Calculated properties

With r²SCAN+SOC, we obtain for CrNbC2 (space group P4/mmm) a calculated band-gap energy of 0.00 eV. With PBEsol, we obtain for Co2YSiAs (space group Fmm2) a density of states N(E) averaged over approximately EF ± 0.4 eV of 0.677 states/eV per atom, a spin polarization around the Fermi energy of 13.50 % and a maximum local spin moment of 0.373 μ_B. Calculations on V2Ta5 (space group R-3m) with LDA yield a density of states N(E) averaged over approximately EF ± 0.2 eV of 1.394 states/eV per atom. With PET-MAD-S 1.6 (machine-learned potential), we obtain for Pd6Ti2ZrMg3 (space group Immm) a polycrystalline transverse sound velocity of 1.978 km/s and a θD from the mean sound velocity of 262.4 K. With r2SCAN, we obtain for SnSc2MgO6 (space group R3) (at p = 4 GPa) a lowest Γ-point phonon frequency excluding acoustic modes (imaginary reported as negative) of 198.8 cm⁻¹, an orientationally averaged electronic relative permittivity εr,∞ of 3.976, a directionally averaged long-wavelength refractive index of 1.994 and a signed birefringence (nε − nω) of -0.057. Calculations on rutile molybdenum dioxide (space group P42/mnm) with LDA (VWN) yield a magnetic moment per atom of 0.45 μB/atom. With LDA, we obtain for Ag3InAu4Sr4 (space group P1) a calculated band-gap energy of 0.00 eV. Calculations on HfAg2I6 (space group R-3) (lattice parameters set to Na2HfI6 values) with r²SCAN+D3(BJ) yield a lowest Γ-point phonon frequency excluding acoustic modes (imaginary reported as negative) of 14.29 cm⁻¹. Calculations on PtRh3La2 (space group R-3m) with HSE06 yield a lowest Γ-point phonon frequency excluding acoustic modes (imaginary reported as negative) of 69.81 cm⁻¹. With PBEsol, we obtain for Al2InScO6 (space group P-3m1) a bulk modulus B0 of 201 GPa. With PET-MAD-S 1.6 (machine-learned potential), we obtain for NbAs (space group I41md) (remark: without LO-TO splitting) an ω_max(Γ) of 270 cm⁻¹. Experimentally, it has a highest zone-centre phonon of 268 cm⁻¹ (at room temperature, by Raman spectroscopy, on a single crystal). Calculations on delafossite silver aluminate (space group R-3m) ((10-10)-plane biaxial strain: +2.4%) with PBEsol yield a strain energy Es of 15.67 meV per atom and an average in-plane stress (σxx + σyy)/2 (tensile > 0) of 9.065 GPa. Calculations on LaBaTe2 (space group R-3m) with SevenNet-0 (machine-learned potential) yield a single-crystal elastic constant C44 of 22.96 GPa, a Poisson's ratio (Hill) of 0.341, a polycrystalline longitudinal sound velocity of 3.136 km/s, a polycrystalline transverse sound velocity of 1.540 km/s and a θD from the mean sound velocity of 151.4 K. Calculations on W3MoV6 (space group Amm2) with r²SCAN+D3(BJ) yield a density of states N(E) averaged over approximately EF ± 0.2 eV of 0.952 states/eV per atom. Calculations on Ca2Ge2PAs3 (space group C2) with AK13 yield a mh* (harmonic average over directions) of 0.462 m₀. Calculations on Ag2CdGeSe2Te2 (space group C2) (-0.5% uniaxial strain along [010]) with HSE06 yield a calculated minimum direct energy gap of 0.724 eV. With HSE06, we obtain for AgSrAsO4 (space group Cmcm) (lattice parameters set to CaAgAsO4 values) a calculated minimum direct energy gap of 4.214 eV. Calculations on Hg7Se6Te (space group R3m) with Stillinger-Weber (force field) (remark: without LO-TO splitting) yield an ω_max(Γ) of 214 cm⁻¹. With r2SCAN, we obtain for ScAuS2 (space group R-3m) a mh* (harmonic average over directions) of 0.421 m₀. Calculations on Na4Ag2Br3Cl3 (space group Amm2) with PET-OMat-S+D3(BJ) (machine-learned potential) yield an average volume per atom of 23.1 Å³/atom. Calculations on AlAu6Mo (space group P4/mmm) with PET-OMat-S (machine-learned potential) (remark: not the ground state) yield a lowest Γ-point phonon frequency excluding acoustic modes (imaginary reported as negative) of 34.14 cm⁻¹. Calculations on AlZnCa (space group P-62m) with r²SCAN+SOC yield a density of states N(E) averaged over approximately EF ± 0.2 eV of 0.406 states/eV per atom. Calculations on Na2AlGaS4 (space group I-42m) (on the lattice of Na2AlGaSe4) with PBEsol (remark: without LO-TO splitting) yield an ω_max(Γ) of 420 cm⁻¹. Calculations on Ba2I3Br (space group P-4m2) with LAK (remark: doubtful: it includes the strain energy of another functional's geometry) yield a mixing energy relative to BaI2 and BaBr2 in the Fm-3m structure of 20.63 meV per atom. With HISS, we obtain for InZr3 (space group Pmmm) a calculated band-gap energy of 0.00 eV. With MACE-MPA-0 (machine-learned potential), we obtain for NbNiGe (space group I4/mmm) a bulk modulus B0 of 187 GPa. With HSEsol, we obtain for Al4Ru5Ta (space group P4/mmm) a calculated band-gap energy of 0.00 eV. With EAM (force field), we obtain for PtAl5 (space group C2/m) a Voigt–Reuss–Hill shear modulus of 43.79 GPa, a polycrystalline Young's modulus (Hill) of 116.1 GPa, a Poisson's ratio (Hill) of 0.325, a polycrystalline longitudinal sound velocity of 5.383 km/s, a polycrystalline transverse sound velocity of 2.738 km/s and a θD from the mean sound velocity of 365.3 K. With HSE06, we obtain for GaPt2TiSr (space group I-4m2) a density of states N(E) averaged over approximately EF ± 0.2 eV of 0.737 states/eV per atom. With rev-vdW-DF2, we obtain for Pb2Cd2SSe3 (space group Pm) (+2.4% shear strain between [001] and [010]) a strain energy Es of 1.060 meV per atom and a tangential stress of 0.542 GPa. Calculations on Y2S2Se (space group Immm) with PET-OMAD-S (machine-learned potential) yield a lowest Γ-point phonon frequency excluding acoustic modes (imaginary reported as negative) of 56.76 cm⁻¹. Calculations on LuRhF6 (space group R-3) with PBEsol+DMFT yield a highest long-lived on-site d-electron moment in the paramagnetic (PM) phase of 0.035 μ_B and a max. instantaneous d moment of 0.781 μ_B.